formula  symmetry  case  functional  result  expt.
BaCo2Si (barium cobalt silicide)  P6_3/mmc  biaxially strained by -3.6% in the (0001) plane, cell otherwise fixed  r²SCAN  density of states within about 0.2 eV of the Fermi level 0.428 states/eV per atom; spin polarisation near the Fermi level 14.49 %; largest spin moment on one atom 1.610 μB  -
Rb2CuCrCl6 (rubidium copper chromium chloride)  P-3m1  FM configuration  LDA  net moment 0.30 μB/atom  -
TiMoMgC (titanium molybdenum magnesium carbide)  P6_3mc  -  GGA-PBEsol  elastic constant C33 209.4 GPa; elastic constant C44 64.18 GPa; Poisson's ratio (Hill average) 0.234; longitudinal speed of sound in a polycrystal 6.718 km/s; transverse speed of sound in a polycrystal 3.961 km/s; elastic Debye temperature 536.1 K  -
C4H8CuN2O4  P2_1/c  external pressure of 4 GPa  r2SCAN+rVV10  largest spin moment on one atom 0.640 μB  -
Ni2Se (nickel selenide)  Cmcm  uniaxial strain ε = +2% along [001]  PBEsol+DMFT  calculated band gap 0.00 eV  -
Cd4SnSe5  I4/mmm  +1.5% uniaxial strain along [110]  r²SCAN  calculated band gap 0.00 eV  -
Cd2Zn5Te7  R3m  -  PET-OMAD-S (machine-learned potential)  lowest optical phonon at the zone centre (negative if imaginary) 20.63 cm⁻¹  -
SrCuSeF  P4/nmm  biaxially strained by +1.5% in the (001) plane, cell otherwise fixed  MS2  median energy of the optical transitions 5.613 eV  -
V  P6_3/mmc  -  MACE-MPA-0 (machine-learned potential)  volume 13.5 Å³/atom  V (Im-3m): volume 13.83 Å³/atom (diffraction)
GeSb2Te4  -  sheet, -1% uniaxial strain along a shortest lattice vector  LDA  mean electron mass 0.10 m_e  -
Cu2TlIn5P4S4  I-42m  -  r²SCAN  energy of formation -0.43 eV/atom  -
ordered W0.25Mo0.75O2  Immm  -  GGA-PBEsol  volume 10.9 Å³/atom  -
ZnTe (zinc telluride)  Pnma  external pressure of 0.5 GPa  r²SCAN  longest distance from Te to its first shell of neighbours 2.611 Å; change in volume -3.544 %  -
ordered Rb0.5K0.5P3  P4/nbm  -  PET-MAD-S 1.6 (machine-learned potential)  volume 32.7 Å³/atom  -
AuNiF6 (gold nickel fluoride)  P3  -  GGA-PBEsol  density of states within about 0.4 eV of the Fermi level 0.451 states/eV per atom; spin polarisation near the Fermi level -31.24 %; largest spin moment on one atom 1.326 μB; energy relative to the R-3 order -6.857 meV/atom  -
Ta3CaN (tantalum calcium nitride)  Cmcm  -  r²SCAN  energy of formation -0.13 eV/atom  -